Calculated properties

Within DFT-HSE06, Sr2ZrTiO6 in P4/mmm (on the lattice of Ca2ZrTiO6) is found to have a calculated E_g^dir of 3.758 eV.
YTaN2O in Pmc21 was studied in DFT-HSE06, where its calculated E_g^dir equals 3.788 eV and its m_h* (harmonic average over directions) equals 0.863 m0. As measured, YTaN2O (alloy, Pnma) has a band gap of 2.1 eV (diffuse reflectance).
Within HSE06+D3(BJ), Sr₃Bi₂O₄Te₂ in R-3m is found to have a calculated E_g^dir of 1.883 eV and a m_h* (harmonic average over directions) of 0.251 m0.
Within DFT-PBEsol, BiPb₂TaO₆ in I4/m is found to have a calculated E_g^dir of 1.796 eV.